SrPbSiO4 (P212121): theory against experiment

Volume
- calculated, DFT (r2SCAN): 14.66 Å³/atom
- measured: 14.49 Å³/atom (293 K, diffraction)